Simulation summary

Q: What does r²SCAN+rVV10 give for NaLiWCl6 (Pmmm)?
A: The largest atomic moment is 1.08 μB, the magnetisation is 0.00 T and the lead of parallel spins over the best other order is -97 meV per magnetic atom.

Q: What does r²SCAN+rVV10 give for GdRh3Te6 (R-3, rhombohedral)?
A: The density is 7.59 g/cm³, the energy above competing phases is 70 meV/atom and the cohesive energy is 4.36 eV/atom.

Q: What does r²SCANh give for CaCdO2 (R-3m, rhombohedral)?
A: The volume is 13.2 Å³ per atom.

Task: estimate the r²SCAN+rVV10 result for PbHg2F6 (I4/mmm, tetragonal).
Answer: density 8.94 g/cm³, energy above competing phases 6 meV/atom and cohesive energy 3.06 eV/atom

Task: estimate the r2SCAN meta-GGA result for CaSiN2 (P3121, trigonal).
Answer: net moment 0.00 μB per atom

Q: What does r²SCAN+rVV10 give for TiSI (Pmmn, orthorhombic) (remark: the magnetic order is undecided)?
A: The largest atomic moment is 0.29 μB, the magnetisation is 0.00 T, the size of the spin polarisation at Fermi level is 0.0 % and the lead of parallel spins over the best other order is -3.7 meV per magnetic atom.

Task: estimate the r²SCAN+rVV10, Reuss's bound at 300 K result for Sr4Zn2Sn3N8 (P-3m1, trigonal).
Answer: Reuss bulk modulus at 300 K by r2SCAN 134 GPa

Q: What does HSE06 hybrid DFT give for Ba2ScUO6 (Fm-3m)?
A: The calculated band gap is 3.93 eV.

Task: estimate the RPBE against the same mixture result for Hf2W2SiH5 (P4/nmm) (compare: mixture).
Answer: energy in RPBE above the mixture of its competing phases 53 meV per atom

Task: estimate the r²SCAN+rVV10 result for MgAu2O4 (I41/a, tetragonal).
Answer: energy of formation -0.74 eV per atom

Task: estimate the r²SCAN+U result for CsVO2 (I-42d).
Answer: density 4.74 g/cm³

Task: estimate the r²SCAN+rVV10 result for BaSe (Cmcm, orthorhombic) (gap: G0W0, wavelength: 589, thickness: 500).
Answer: calculated Kane energy of the transition across the least direct gap 0.00 eV

Task: estimate the r²SCAN+U result for 2H-BaNiO3.
Answer: density 6.13 g/cm³

Q: What does r2SCAN meta-GGA give for Eu2UP3 (Immm, orthorhombic)?
A: The calculated band gap is 0.00 eV.

Experiment gives VO2 (P21/c) a density of 4.65 g/cm³ (specific gravity).
Task: estimate the r²SCAN+U result for VO2 (Pca21, orthorhombic).
Answer: density 4.69 g/cm³

Task: estimate the r2SCAN meta-GGA result for MgRhF6 (R-3, rhombohedral).
Answer: net moment 0.12 μB per atom

Q: What does r²SCAN+rVV10 give for Ti2Cl (R-3m, rhombohedral)?
A: The density is 4.00 g/cm³, the energy above competing phases is 67 meV/atom, the cohesive energy is 4.60 eV/atom and the states at Fermi level is 0.53 per eV per atom.

Task: estimate the r2SCAN meta-GGA result for Sr2BC2N(CN2) (R3m).
Answer: volume 18.1 Å³ per atom

Q: What does r²SCAN+U give for MnF4 (P-1, triclinic)?
A: The density is 3.75 g/cm³ and the energy above competing phases is 47 meV/atom.

Q: What does r2SCAN meta-GGA give for KHg2Tl (P63/mmc)?
A: The volume is 31.0 Å³ per atom.

Q: What does r2SCAN meta-GGA give for TaVNi2B6 (Amm2)?
A: The lead of parallel spins over the best other order is 0.0 meV per magnetic atom.

Q: What does r2SCAN meta-GGA give for Li2W2P3Cl (P63/mmc, hexagonal)?
A: The density is 6.91 g/cm³, the energy above competing phases is 13 meV/atom, the cohesive energy is 4.70 eV/atom and the states at Fermi level is 0.24 per eV per atom.

When Mn5O8 (C2/m) is measured, the ordered moment is 3.8 μB (for Mn, give or take 0.2, the largest of three sites, at 9 K, by neutron diffraction, on a powder).
Task: estimate the r²SCAN+U result for Mn5O8 (Imm2, orthorhombic) (remark: the magnetic order is undecided).
Answer: largest atomic moment 4.01 μB, magnetisation 0.71 T and lead of parallel spins over the best other order -6.8 meV per magnetic atom

Task: estimate the r²SCAN+rVV10 result for Cu3Mg(OH)6Cl2 (P-3m1).
Answer: energy of formation -1.23 eV per atom